Simulation summary

| compound | symmetry | expt. | theory | result |
|---|---|---|---|---|
| TiNi₂Pt₁₀Zn₃ | P4/mmm, #123 | - | r²SCAN | calculated band gap 0.0 eV |
| Ta₄GeC₃ | R3̄m, #166 | - | r²SCAN | net moment 0.0 μB/atom |
| Ag₂SiSe₃ | Cmc2₁, #36 | - | HSE06 | calculated least direct gap 1.80 eV; calculated band gap with spin-orbit coupling 1.48 eV |
| MgVOsIr | F-43m | - | RPA on RPBE's orbitals, for r2SCAN's lowest face | surface energy by the RPA 2.81 J/m² |
| LiCaLaTeO₆ | Pc, #7 | - | r²SCAN | density 5.54 g/cm³; energy above competing phases 6 meV/atom; cohesive energy 5.24 eV/atom |
| zinc titanium nitride | Pm, #6 | - | r2SCAN+rVV10 | bulk modulus 166 GPa |
| vanadium(V) oxide | Pmc2₁, #26 | V2O5 (Pmmn): volume = 12.65 Å³/atom (diffraction) | r²SCAN | volume 15 Å³/atom |
| Rh2In3As | Fmm2 | - | r²SCAN | density 9.21 g/cm³; cohesive energy 3.85 eV/atom; states at Fermi level 0.414 per eV per atom |